| compound | space group | case | method | remark | result | lab value |
|---|---|---|---|---|---|---|
| rhombohedral AlLa$_2$O$_6$Sc | R-3, rhombohedral | - | GGA-PBEsol | doubtful | hole conductivity effective mass (directional harmonic mean) 1.011 mₑ | - |
| trigonal Ge$_4$PbSi$_3$ | P3m1, trigonal | - | PET-OMat-S (machine-learned potential) | - | heat of formation 0.15 eV/atom | - |
| tetragonal O$_6$PbSnTi$_2$ | P4/mmm, tetragonal | - | GGA-PBE | doubtful: it includes the strain energy of another functional's geometry | heat of formation -2.19 eV/atom | - |
| orthorhombic AlAsNi$_2$ | Pmc2$_1$, orthorhombic | -3% biaxial strain in the (010) plane | PET-OMat-S (machine-learned potential) | - | mean atomic volume 13.3 Å³/atom | - |
| monoclinic CN$_2$Zr$_3$ | C2/m, monoclinic | +3% uniaxial strain along [100], other dimensions held | GGA-PBE | - | electronic density of states near the Fermi level (within about 0.4 eV) 0.305 states/eV per atom; E$_{strained}$ − E$_{unstrained}$ 14.55 meV per atom; σ (uniaxial, tension positive) 12.25 GPa | - |
| trigonal Al$_5$InN$_6$ | P-3m1, trigonal | +5.4% shear strain between [1-100] and [0001] | GW (G₀W₀@PBEsol) | - | theoretical bandgap energy 4.11 eV | - |
| CdHgCl4 | C2/m | - | PBE+D3(BJ) | - | heat of formation -0.95 eV/atom | - |
| rhombohedral ordered Ga$_{0.75}$Al$_{0.25}$Sb | R3m, rhombohedral | -1% uniaxial strain along [0001] | RPBE | - | mean atomic volume 31.2 Å³/atom | - |
| monoclinic NiP2 | C2/c | +0.8% biaxial strain in the (100) plane | DFT-LDA | doubtful: the k-points may have missed a band edge, or a crossing of bands | hole conductivity effective mass (directional harmonic mean) 0.251 mₑ | - |
| rhombohedral ordered KCl$_{0.5}$Br$_{0.5}$ | R-3m, rhombohedral | +0.75% biaxial strain in the (0001) plane | GGA-PBEsol | without LO-TO splitting | ω$_{max}$(Γ) 148 cm^-1 | - |
| TaNbP2 | Pmm2 | -1% uniaxial strain along [100] | GGA-PBEsol | - | theoretical bandgap energy 0.00 eV | - |
| NiAs2 | Pa-3 | on the lattice of PtAs2 | PET-OMAD-S (machine-learned potential) | - | Hill shear modulus 38.27 GPa; isotropic Young's modulus in the Voigt–Reuss–Hill (VRH) scheme 96.19 GPa; elastic stiffness constant C$_{11}$ 132.0 GPa; elastic stiffness constant C$_{12}$ 32.79 GPa; elastic stiffness constant C$_{44}$ 32.15 GPa; ν$_{VRH}$ 0.257 | - |
| rhombohedral AlCu$_2$Ir | R3m, rhombohedral | at 2.5 GPa | GGA-PBEsol | - | electronic density of states near the Fermi level (within about 0.2 eV) 0.445 states/eV per atom | - |
| rhombohedral CdSnTe$_2$ | R-3m, rhombohedral | - | MACE-MPA-0 (machine-learned potential) | without LO-TO splitting | ω$_{max}$(Γ) 116 cm^-1 | - |
| B2 AlIr | Pm-3m, cubic | at 2 GPa | r2SCAN meta-GGA | - | Fermi velocity averaged over the Fermi surface 4.240 10⁵ m/s; melting point 2749 K | AlIr (Pm-3m) at ambient pressure: melting point 2393 K (phase-diagram study by thermal analysis) |
| trigonal ordered Ta$_{0.5}$Nb$_{0.5}$S$_2$ | P-3m1, trigonal | - | PBE+D3(BJ) | - | cell parameter a 3.325 Å; cell length c 23.07 Å; calculated density 6.047 g/cm^3; average distance from each atom to its closest neighbor 2.466 Å | - |
| NbS2 | - | sheet, +2% biaxial strain in its plane | GGA-PBE | - | D(E$_F$) 0.987 states/eV per atom; mean in-plane stress (σ$_{xx}$ + σ$_{yy}$)/2 (negative in compression) 2.774 N/m | - |
| hexagonal O$_2$Ti | P6$_2$22, hexagonal | - | GGA-PBEsol | - | CBM effective mass 1.15 mₑ | O2Ti (anatase, I41/amd): electron mass 1 m_e (smallest effective mass, slightly oxygen-deficient) |
| cubic GeO$_4$Ti | F-43m, cubic | at 6 GPa | MACE-MPA-0+D3(BJ) (machine-learned potential) | - | wavenumber of the lowest-lying optical phonon at the Brillouin zone centre (negative if imaginary) -157.1 cm^-1 | - |
| orthorhombic BaO$_6$PbSrTi | Pmm2, orthorhombic | +1.6% biaxial strain in the (001) plane | TPSS | - | CBM effective mass 0.46 mₑ | - |
| tetragonal Al$_3$RhRu$_5$Ti$_3$ | P4mm, tetragonal | - | GGA-PBE | - | electronic density of states near the Fermi level (within about 0.4 eV) 0.443 states/eV per atom | - |
| Y2InN3 | P-3m1 | on the lattice of Sc2InN3 | HSEsol | - | theoretical smallest direct gap 2.666 eV | - |
| tetragonal AlNbO$_4$ | P-4m2, tetragonal | at 5 GPa | GGA-PBEsol | doubtful | hole conductivity effective mass (directional harmonic mean) 1.054 mₑ | - |
| hexagonal GaN | - | - | PET-OMat-S (machine-learned potential) | - | elastic stiffness constant C$_{44}$ 101.4 GPa; ν$_{VRH}$ 0.222; Vickers hardness (empirical model) 17.60 GPa; polycrystalline longitudinal sound velocity 7.429 km/s; aggregate shear-wave velocity V$_S$ 4.440 km/s; Debye temperature Θ$_D$ from the average sound velocity 643.3 K | C44 105 GPa (single crystal, 300 K), Poisson's ratio 0.18 (single crystal, 298 K), microindentation hardness 10.2 GPa (wurtzite), longitudinal speed of sound 8 km/s (wurtzite), transverse speed of sound 4.444 km/s (single crystal, average of measured single-crystal elastic constants), Debye temperature 608 K |
| CuPt-ordered GaP$_{0.5}$As$_{0.5}$ | - | - | GFN1-xTB (tight binding) | without LO-TO splitting | ω$_{max}$(Γ) 303 cm^-1 | - |
| rhombohedral FeNi$_2$Pt | R-3m, rhombohedral | - | GGA-PBE | - | electronic density of states near the Fermi level (within about 0.2 eV) 1.031 states/eV per atom; Fermi velocity averaged over the Fermi surface 3.313 10⁵ m/s; spin polarization around the Fermi energy -63.82 %; highest spin magnetic moment among all atomic sites 2.712 μ_B | - |
| K3Cl2I | P-6m2 | at 6 GPa | WC | - | hole conductivity effective mass (directional harmonic mean) 0.719 mₑ | - |
| tetragonal CaPd$_5$Se | P4/mmm, tetragonal | - | r2SCAN meta-GGA | - | mean atomic volume 17.1 Å³/atom | - |
| ordered W$_{0.5}$Mo$_{0.5}$O$_3$ | - | sheet | HSE03 | doubtful | conduction band minimum below the vacuum level 7.05 eV | - |
| ReWS2Se2 | - | sheet | r2SCAN meta-GGA | doubtful | workfunction 4.70 eV | - |
| Sc3AlN4 | C2/m | -1.6% biaxial strain in the (001) plane | GGA-PBEsol | - | maximum first-shell bond length around scandium 2.251 Å; relative change in the (001) interplanar spacing 1.003 % | - |
| monoclinic ordered Sb$_2$S$_{1.5}$Te$_{1.5}$ | C2/m, monoclinic | -1.5% biaxial strain in the (100) plane | PBE+D3(BJ) | - | E$_{strained}$ − E$_{unstrained}$ 3.206 meV per atom; average in-plane normal stress (+ tensile, − compressive) -1.211 GPa | - |